Computed values

We ran HSE06 on CuPtF6 (P-1) and found that its cell volume per atom is 12.8 Å³/atom.
When Cu6Ag (#71) is calculated with r2SCAN, the cell volume per atom is 12.3 Å³/atom.
When NbAl2 (#62) is calculated with r2SCAN, the cell volume per atom is 16.2 Å³/atom.
We ran r²SCAN+rVV10 on Li3SbO4 (#13) and found that its cell volume per atom is 9.3 Å³/atom. As measured, it has a volume of 9.49 Å³/atom (293 K, diffraction).
When Y4Mg3Rh2 (P2/m) is calculated with r²SCAN+rVV10, the cell volume per atom is 24.6 Å³/atom.
When YZr4N4 (#87) is calculated with r2SCAN, the cell volume per atom is 14.0 Å³/atom.
We ran r2SCAN on ScNiB2 (#62) and found that its cell volume per atom is 10.3 Å³/atom.
When Ba5SrO6 (C2/m) is calculated with r2SCAN, the cell volume per atom is 20.6 Å³/atom.
We ran r2SCAN on alpha-Sr2VO4 (#139) and found that its cell volume per atom is 13.1 Å³/atom. When it is measured, the volume is 13.22 Å³/atom (diffraction).
We ran r2SCAN on Bi2O2Se (#139) and found that its cell volume per atom is 18.6 Å³/atom. As measured, it has a volume of 18.49 Å³/atom (diffraction).
When ZnIn2SnP4 (#121) is calculated with r2SCAN, the cell volume per atom is 24.2 Å³/atom.
When MnIn2F6 (#74) is calculated with r²SCAN+U, the cell volume per atom is 18.7 Å³/atom.
When Sr2Pb2CuFeO6 (#30) is calculated with r²SCAN+U, the cell volume per atom is 15.5 Å³/atom. Experimentally, it has a volume of 15.34 Å³/atom (diffraction).
We ran rev-vdW-DF2 on Y5CSe4 (R-3m) and found that its cell volume per atom is 22.1 Å³/atom.
When Cu2MnTe3 (Imm2) is calculated with r2SCAN, the cell volume per atom is 26.7 Å³/atom.
We ran r2SCAN on Fe3CoAl4 (#123) and found that its cell volume per atom is 12.2 Å³/atom.
When Ti4CuGa3Ge2 (#10) is calculated with r2SCAN, the cell volume per atom is 15.1 Å³/atom.
We ran r²SCAN+U on CrVO4-type TiPO4 (Cmcm) and found that its cell volume per atom is 11.3 Å³/atom. As measured, it has a volume of 11.09 Å³/atom (diffraction).
When Cr3MnGa2 (P4mm) (no spin) is calculated with r2SCAN, the cell volume per atom is 12.0 Å³/atom.
We ran r²SCAN+rVV10 on Ag2CdZn3Ga2S8 (#1) and found that its cell volume per atom is 20.9 Å³/atom.
We ran r2SCAN on FeRh5Ga4 (#123) and found that its cell volume per atom is 13.5 Å³/atom.
When Bi2MgMnO6 (#15) is calculated with r²SCAN+U, the cell volume per atom is 11.9 Å³/atom.
When Ca2Al3 (R-3m) is calculated with r2SCAN, the cell volume per atom is 23.6 Å³/atom.
When Sr3Cu2Sn7 (Cmmm) is calculated with r2SCAN, the cell volume per atom is 26.6 Å³/atom.